First-principles data

According to r²SCAN, of the electrons alone, at long wavelengths, BN (space group F-43m) has a birefringence Δn of 0.000 and a refractive index n of 2.111. Experiment gives it a refractive index of 2.117 (zincblende, nominally at 540-590 nm). Experiment gives BN (hexagonal layered (hBN), P63/mmc) a size of the birefringence of 0.9 (single crystal, at 250 nm, optically negative, imaging spectroscopic ellipsometry). At the r2SCAN level, Sc3As2Se (space group Immm) shows a crystallographic density Dx of 4.92 g/cm³, an energy above the convex hull of competing phases of -3 meV/atom, a cohesion energy of 5.12 eV/atom and a Fermi-level density of states of 0.30 per eV per atom. According to r2SCAN, FeCoB(1 1 3) surface (space group Fmmm) has a surface energy σ of 2.64 J m-2. According to r²SCANh, Sr2Ti3O8 (space group C2/m) has an ε∞ of 4.12, a lowest Γ-point optical vibrational wavenumber of 62 cm⁻¹ and a highest phonon frequency at Γ with the non-analytical term correction of 761 cm⁻¹.